Simulation summary

| Formula | Space group | Theory | Remark | Result | lab value |
|---|---|---|---|---|---|
| Tm₃InS₆ | Pnnm, No. 58 | r²SCAN | 4f levels left out | calculated least direct gap 1.38 eV | - |
| Sc₅Rh₆In | Cmmm, No. 65 | r²SCAN | - | wavelength (dip in reflectance) 440 nm; reflectance (dip in reflectance) 31 % | - |
| Rb3ReBr2F6 | C2/m | HSE06 | - | calculated least direct gap 1.49 eV | - |
| K₄Mg₃Cl₁₀ | I4/mmm, No. 139 | r2SCAN+rVV10 | - | electrons per atom (filled shells, K 3p) 6.0; band centre from the valence band top (filled shells, K 3p) -11.53 eV; electrons per atom (filled shells, Cl 3p) 5.8; band centre from the valence band top (filled shells, Cl 3p) -1.41 eV | - |
| BaMgCdBr6 | P-31c | r2SCAN+rVV10 | - | nearest neighbours (Mg–Br) 2.68 Å; nearest neighbours (Cd–Br) 2.77 Å; nearest neighbours (Ba–Br) 3.21 Å | - |
| Tl2PbRuF8 | P2/m | r²SCAN | - | mean electron effective mass 37.00 electron masses | - |
| Sc₂SbSe | Pmma, No. 51 | r²SCAN | - | volume 24 Å³ per atom | - |
| Sc2SnSe4 | C2/m | HSE06 | - | calculated least direct gap 1.37 eV; calculated band gap with spin-orbit coupling 0.59 eV; calculated least direct gap with spin-orbit coupling 1.34 eV | - |
| Ca₂Te₂O₇ | Cm, No. 8 | r²SCAN | - | volume 14 Å³ per atom | - |
| WRu3Si2 | P4/mmm | r²SCAN | - | formation energy -0.5 eV per atom | - |
| Ni12CuSb3 | P4/mmm | r²SCAN | - | nearest neighbours (Ni–Cu) 2.46 Å; nearest neighbours (Ni–Ni) 2.46 Å; nearest neighbours (Ni–Sb) 2.56 Å | - |
| NaGa2UI8 | P2/m | r2SCAN+U | - | states at the Fermi level 0.50 per eV per atom | - |
| Mg₃Rh₃In | R-3m, No. 166 | r²SCAN | - | field gradient Vzz (Mg) 2.44 ×10²¹ V/m²; field gradient's asymmetry (Mg) 0.07; quadrupole coupling size (Mg) 11.8 MHz; highest NQR line (Mg) 3.52 MHz; field gradient Vzz (Rh) 5.87 ×10²¹ V/m²; field gradient's asymmetry (Rh) 0.18 | - |
| V₂NiGe | P4/mmm, No. 123 | r²SCAN | - | largest spin moment within a sphere 1.13 μB; best other order less best altermagnet -2.5 meV per magnetic atom | - |
| Al₂CTe | I-42d, No. 122 | r2SCAN shifted to the HSE06 gap | - | refractive index at long wavelengths 2.85; electronic permittivity 8.11; refractive index at 589 nm 3.08; birefringence at long wavelengths 0.154; birefringence at 589 nm 0.194; onset of direct absorption at 1 per μm 3.08 eV | - |
| FrGaGe | P-6m2, No. 187 | r²SCAN | - | permittivity at 633 nm (ε1) 6.3; permittivity at 633 nm (ε2) 6.4 | - |
| YAlSi | Cmcm, No. 63 | r²SCAN | - | field gradient Vzz (Y) -0.21 ×10²¹ V/m²; field gradient's asymmetry (Y) 0.08; field gradient Vzz (Al) -1.72 ×10²¹ V/m²; field gradient's asymmetry (Al) 0.41; quadrupole coupling size (Al) 6.09 MHz; highest NQR line (Al) 1.77 MHz | - |
| Sc₅IrBi₂ | Pnma, No. 62 | r²SCAN | - | volume 23 Å³ per atom | - |
| ZrNiZn₅ | P4/mmm, No. 123 | r²SCAN | metallic, and in good metals electrons carry most of the heat | bulk over shear modulus 1.98; longitudinal sound speed 5.01 km/s; transverse sound speed 2.75 km/s; mean sound speed 3.07 km/s; Debye temperature 366 K; minimum lattice thermal conductivity 0.94 W/(m K) | - |
| PdSnSe₃ | C2/m, No. 12 | r2SCAN+rVV10 | - | electron density of states mass 0.63 m_e; effective density of conduction states at 300 K 1.3e+19 per cm³; distance to the next conduction band 0.31 eV; hole mass 0.95 m_e; hole density of states mass 1.1 m_e; effective density of valence states at 300 K 2.8e+19 per cm³ | - |
| Pd₃Pt₄Zn₂ | C2/m, No. 12 | r²SCAN | - | states at the Fermi level 0.79 per eV per atom | - |
| RbCuMnS₃ | P2₁/m, No. 11 | r²SCAN | - | field gradient Vzz (Rb) -4.83 ×10²¹ V/m²; field gradient's asymmetry (Rb) 0.93; quadrupole coupling size (Rb) 15.6 MHz; highest NQR line (Rb) 8.85 MHz; field gradient Vzz (Cu) 1.94 ×10²¹ V/m²; field gradient's asymmetry (Cu) 0.48 | - |
| silver hexaselenohypodiphosphate | P2₁2₁2₁, No. 19 | r²SCAN | - | electrons per atom (filled shells, Ag 4d) 9.9; band centre from the valence band top (filled shells, Ag 4d) -3.53 eV; electrons per atom (filled shells, P 3p) 3.0; electrons per atom (filled shells, Se 4p) 4.5; band centre from the valence band top (filled shells, Se 4p) -3.04 eV | - |
| SrSiN₂ | Cmce, No. 64 | r²SCAN | - | calculated least direct gap 3.22 eV | SrSiN2 (P21/c): band gap 4.2 eV (powder, diffuse reflectance) |
| LaMgGa₃ | I-4m2, No. 119 | r²SCAN | - | reflectance (450 nm) 59 %; reflectance (550 nm) 57 %; reflectance (633 nm) 56 %; reflectance (650 nm) 56 % | - |
| Zn₉Ga₂Al | P4/mmm, No. 123 | r²SCAN | - | states at the Fermi level 0.30 per eV per atom | - |
| Fe₂Pd₆Cu | Fmmm, No. 69 | r²SCAN | - | bulk modulus 176 GPa | - |
| Li₂NbO₂N | C2/c, No. 15 | r²SCAN | - | mean Bader charge (Li) 0.90 e; mean Bader charge (Nb) 2.65 e; mean Bader charge (O) -1.39 e; mean Bader charge (N) -1.66 e | - |
| BaBiO2F | P21/m | r²SCAN | - | hole mass (at 11° from a) 1.3 m_e; hole mass (along b) 1.7 m_e; hole mass (at 11° from the normal to the ab plane) 2.6 m_e | - |
| Ba2Cu2Zn3 | C2/m | r²SCAN | - | quadrupole coupling size (Cu) 25.7 MHz; highest NQR line (Cu) 13.1 MHz | - |
| CsNaPbO₃ | Cmcm, No. 63 | r²SCAN | - | electron mass (along c) 0.34 m_e; electron mass (along a) 0.46 m_e; electron mass (along b) 0.51 m_e | - |
| SrFeNiAs₂ | I-4m2, No. 119 | r²SCAN | - | states at the Fermi level per eV per atom of its element (Sr 4d) 0.21; states at the Fermi level per eV per atom of its element (Fe 3d) 0.65; states at the Fermi level per eV per atom of its element (Ni 3d) 0.66; states at the Fermi level per eV per atom of its element (As 4s) 0.016; states at the Fermi level per eV per atom of its element (As 4p) 0.33 | - |